Benchmark for C6H14N4S2 (P-1)

Volume. Calculations give 9.95 Å³/atom with r²SCAN+rVV10. In the lab it is 10.35 Å³/atom (123 K, diffraction).